DFT results

At the r²SCAN level, Nb7Pt2N6 (No. 160) shows a volume per atom of 12.0 Å^3/atom.
At the r²SCAN level, Pd2Ca2Li2H (No. 115) shows a volume per atom of 17.9 Å^3/atom.
At the r²SCAN+U level, K2CuV2O6(O2) (Pc) shows a site magnetic moment (max.) of 0.62 Bohr magnetons, a saturation magnetisation μ_0M_s of 0.00 T and an energy of the lowest non-ferromagnetic order relative to the ferromagnetic state of -4 meV per magnetic atom.
According to r²SCAN, W2Ga3Na3O12 (No. 230) has a net magnetization of 0.00 μB/atom.
At the r²SCAN level, a (001) slab of Re5WHf2Y (No. 20) shows a surface energy of 2.89 J m-2.
At the an estimate of Ce³⁺'s light (r²SCAN+U ΔSCF and a learned potential's force constants, scaled to measurement) level, Gd2SiO5 (No. 14) shows an est. Ce(III) 5d-to-4f transition energy in emission of 3.16 eV.
According to r²SCAN, the (001) surface of LuTa4Re3Os2 (P4/mmm) has a surface energy of 2.43 J m-2.
According to DFT-LDA, SnInCuNiZr2 (No. 160) has a shear modulus μ of 75 GPa and an elastic modulus of 190 GPa.